Ga4NP2As [Amm2], at 8 GPa by DFT-PBEsol => volume 17.0 Å³/atom
GaAl6N7 [R3m], -3% biaxial strain in the (0001) plane by PET-OMAD-S+D3(BJ) (machine-learned potential) => volume 9.9 Å³/atom
S₃SeZn₄ [P3m1, no. 156] by DFT-PBEsol => volume 20.0 Å³/atom
AlC₂Ta₃ MAX phase by SevenNet-l3i5 (machine-learned potential) => volume 13.4 Å³/atom; vs expt.: volume = 13.32 Å³/atom (293 K, diffraction)
alpha-GeSe, (100)-plane biaxial strain: -1.6% by rev-vdW-DF2 => volume 22.8 Å³/atom; vs expt.: unstrained GeSe (Pnma): volume = 22.57 Å³/atom (diffraction)
Co₄KNaSe₄ [C2/m, no. 12] by DFT-PBE => volume 19.2 Å³/atom
BiCl₆K₂Rb [Fm3̄m, no. 225], 1.5 GPa by PET-OMAD-S (machine-learned potential) => volume 34.5 Å³/atom
Ba2RuSnO6 [P4/mmm] by SevenNet-0 (machine-learned potential) (remark: not the ground state) => volume 14.2 Å³/atom
Fe₂GeS₄ [Fd3̄m, no. 227] by DFT-PBEsol => volume 15.8 Å³/atom
CdCl₆PbRb₂ [P4/mmm, no. 123] by DFT-PBEsol => volume 31.7 Å³/atom
Ge₄Ni₂PdPt [Pm, no. 6], -0.75% axial strain in the [010] direction by DFT-PBEsol => volume 14.6 Å³/atom
V7Cu3B2C6 [P6/mmm] by DFT-PBE => volume 9.0 Å³/atom
STeZn₂ [P4̄m2, no. 115], (001)-plane biaxial strain: -1% by Stillinger-Weber (force field) => volume 24.1 Å³/atom
Li2MgGeO4 [C2/m] by PBE+D3(BJ) => volume 9.0 Å³/atom
wurtzite GaN [P6₃mc, no. 186], (0001)-plane biaxial strain: -0.5% by GFN1-xTB (tight binding) => volume 12.9 Å³/atom; vs expt.: unstrained GaN (P63mc): volume = 11.52 Å³/atom (diffraction)
HfNi₆V [P6̄m2, no. 187] by DFT-PBE => volume 12.0 Å³/atom
monoclinic CoSb2 [P21/c] by PET-OMat-S (machine-learned potential) => volume 20.4 Å³/atom
Al₂CuRh [P4mm, no. 99] by DFT-r2SCAN => volume 13.6 Å³/atom
GaInN₄Y₂ [R3m, no. 160] by MACE-MPA-0+D3(BJ) (machine-learned potential) => volume 12.8 Å³/atom
AgGaHg₂S₄ [Pmn2₁, no. 31] by PET-OMAD-S (machine-learned potential) => volume 23.1 Å³/atom
CoFeSiZn [F4̄3m, no. 216], 6 GPa by DFT-PBE => volume 11.6 Å³/atom
MnCoNi2 [Pmmm], -1.6% biaxial strain in the (001) plane by SevenNet-0 (machine-learned potential) (remark: not the ground state) => volume 10.9 Å³/atom
Ge₅Si₇ [P3m1, no. 156] by Tersoff (force field) => volume 21.1 Å³/atom
Cd₅MgSe₃Te₃ [P3m1, no. 156], +0.5% axial strain in the [0001] direction by PET-OMAD-S (machine-learned potential) => volume 31.0 Å³/atom
BiLiO₃ [R3̄c, no. 167], 5 GPa by DFT-PBEsol => volume 11.5 Å³/atom
GeSn₃ [C2/m, no. 12], 2 GPa by DFT-r2SCAN => volume 30.8 Å³/atom
pyrite-type PtSb2 [Pa-3], +1% biaxial strain in the (001) plane by PET-OMat-S (machine-learned potential) => volume 23.7 Å³/atom; vs expt.: unstrained PtSb2 (Pa-3): volume = 22.28 Å³/atom (diffraction)
O₃PbZr [Amm2, no. 38] by SevenNet-l3i5 (machine-learned potential) => volume 15.2 Å³/atom; vs expt.: volume = 14.36 Å³/atom (diffraction)
Mo₂Si₄WZr [Pmm2, no. 25] by DFT-r2SCAN => volume 15.7 Å³/atom
stephanite (Ag₅S₄Sb), (010)-plane biaxial strain: -2% by DFT-PBEsol => volume 19.7 Å³/atom; vs expt.: unstrained Ag5S4Sb (Cmc21): volume = 21.06 Å³/atom (diffraction)
CoFePt₂ [P4/mmm, no. 123] by PET-OMat-S (machine-learned potential) => volume 13.7 Å³/atom
MoS₄Ta [Cm, no. 8], (100)-plane biaxial strain: +1.5% by DFT (LDA) => volume 17.5 Å³/atom